Pt$_2$NiCu$_5$ in P$\bar{4}$m2, substitutional Mn impurity at the Cu site (MnCu) (site 3 of 6), 10% Mn doping / hybrid DFT (HSE06) / density of states within about 0.4 eV of the Fermi level: 0.245 states/eV per atom / spin polarisation near the Fermi level: -12.18 % / net spin moment of the cell: 6.905 μB / largest spin moment on one atom: 4.374 μB
AuNiSb in F$\bar{4}$3m, (110) surface, film thickness 8.5 Å / HISS+SOC (remark: doubtful: it includes the strain energy of another functional's geometry) / surface energy: 1.0 J/m2
Sr4IrO6 in R-3c, Rh substituting for Ir, 1 in 4 / DFT-LDA / calculated widest gap near the Fermi level: 1.705 eV / calculated gap between filled and empty levels: 0.000 eV
Sc$_5$TiIn$_6$ in Immm / DFT (PBEsol) / volume: 21 Å³/atom
Ni$_2$GaO$_4$ in I4$_1$/amd / hybrid DFT (HSE06) / largest spin moment on one atom: 1.475 μB
In$_2$SiS$_3$ in P$\bar{1}$, nanosheet, 2L / hybrid DFT (HSE06) / calculated smallest direct gap: 2.583 eV / hole mass (harmonic mean over directions): 1.035 m_e
Nb3Al2C in P4132, (001) surface, 7.1 Å film / DFT (r2SCAN) / mean distance to the nearest neighbour: 2.259 Å / distance between the film's outermost nuclei: 6.167 Å / shortest distance between two atoms: 1.964 Å
ScAg$_2$O$_4$ in I4$_1$/a / optB88-vdW / calculated band gap: 0.0 eV
Gd$_2$CCl in R$\bar{3}$m, (11$\bar{2}$0) surface, film thickness 3.6 Å / hybrid DFT (HSE06) / magnetic moment: 3.7 μB/atom
PbSnSSe in R3m, (11$\bar{2}$0) surface, film thickness 10.5 Å / DFT (PBEsol) (remark: doubtful: the cells may differ in a second way, such as a distortion that only some of them made, so their differences needn't come from the stated change) / ionization potential: 4.3 eV
Cu in C2/m, substitutional Pt impurity (PtCu) (site 1 of 2), substituted fraction x = 1/27 / DFT (PBEsol) / substitution energy: -0.5 eV
NbAu$_4$Ag in P4/mmm, (110) surface, film thickness 4.1 Å / hybrid DFT (HSE06) (remark: doubtful) / work function: 4.6 eV
MnRuCoSi in F$\bar{4}$3m / DFT (PBEsol) / magnetic moment: 1.0 μB/atom [expt.: MnRuCoSi (alloy, Fm-3m): saturation moment per atom = 0.98 μB (3 K, vibrating sample magnetometry)]
Ti$_3$Ga in Pm$\bar{3}$n, neutral vacancy on the Ga sublattice (VGa), 32 atoms per supercell / DFT (r2SCAN) / density of states within about 0.4 eV of the Fermi level: 1.267 states/eV per atom
Cr$_2$Cu$_2$SbS$_6$ in C2/m / MACE-MPA-0 (machine-learned potential) / formation energy: -0.4 eV/atom
Ni$_7$Sn in Fm$\bar{3}$m, substitutional Co impurity at the Ni site (CoNi) (next to 12 Ni), substituted fraction x = 1/28 / MACE-MPA-0 (machine-learned potential) / substitution energy: 0.0 eV
Sc2CoAl3 in P63/mmc, (10-10) surface, 4.5 Å film / DFT (r2SCAN) / work function: 3.5 eV
Zr8Ga4CN3 in P-3m1, neutral C interstitial, 48-atom cell, from the pure elements / DFT (PBEsol) / formation energy: 1.8 eV
LaPdHg in P31m, neutral Hg-on-Pd antisite (next to 6 Hg and 3 La), 27-atom cell / DFT (r2SCAN) / density of states within about 0.4 eV of the Fermi level: 0.661 states/eV per atom
MgScZr in P4/nmm, neutral Sc-on-Zr antisite (ScZr), 24 atoms per supercell, pure elements as reference / DFT-LDA (remark: doubtful: it includes the strain energy of another functional's geometry) / formation energy: 0.0 eV
Si in P2$_1$/m, (001) surface, 15.7 Å layer with hydrogen surface passivation / WC / calculated band gap: 0.3 eV [expt.: bulk Si (Fd-3m): band gap = 1.11 eV (indirect)]
PuPt2 in Fd-3m, Au substituting for Pt, 1 in 16 / DFT (PBEsol) / lattice constant a: 7.618 Å / mean distance from the doped site to its 6 nearest neighbours: 2.707 Å / change in volume per atom: 0.668 %
TaNbSn in I4mm / DFT (r2SCAN) / density of states within about 0.4 eV of the Fermi level: 0.457 states/eV per atom
Cs$_2$SnF$_6$ in Fm$\bar{3}$m, substitutional K impurity at the Cs site (KCs), 12.5% K doping / HSE12 / calculated widest gap near the Fermi level: 8.700 eV / calculated gap between filled and empty levels: 8.700 eV
ScZrGa$_4$ in Imm2, (010) surface, film thickness 9.8 Å / rev-vdW-DF2 / work function: 4.5 eV
wurtz-kesterite Li$_2$CoSnS$_4$ / r2SCAN+rVV10 / largest spin moment on one atom: 2.462 μB
V4Rh5 in I4/mmm / hybrid DFT (HSE06) / density of states within about 0.2 eV of the Fermi level: 0.804 states/eV per atom
Nb$_3$Rh in Pm$\bar{3}$n, substitutional Mo impurity at the Nb site (MoNb), substituted fraction x = 1/24 / HISS / density of states within about 0.4 eV of the Fermi level: 0.513 states/eV per atom
ScInGaN$_3$ in C2, neutral vacancy on the In sublattice (VIn) (site 1 of 2), 36 atoms per supercell / DFT (r2SCAN) / mean outward shift of the defect site's first shell of neighbours: 0.090 Å / largest shift of a host atom: 0.450 Å
Pd$_9$NiIn$_2$ in P4/mmm, substitutional Ag impurity at the Pd site (AgPd) (site 3 of 4), substituted fraction x = 1/18 / DFT-LDA / density of states within about 0.4 eV of the Fermi level: 1.067 states/eV per atom
AuSnSb in R3 / MACE-MPA-0 (machine-learned potential) / shear modulus (Hill average): 11.98 GPa / Young's modulus (Hill average): 33.28 GPa / elastic constant C11: 57.42 GPa / elastic constant C12: 40.03 GPa / elastic constant C13: 48.15 GPa / elastic constant C33: 76.59 GPa
ScPt$_2$Ga$_7$ in Fmmm, substitutional Sn impurity at the Ga site (SnGa) (12-fold site), substituted fraction x = 1/21 / r2SCAN+rVV10 / substitution energy: 0.5 eV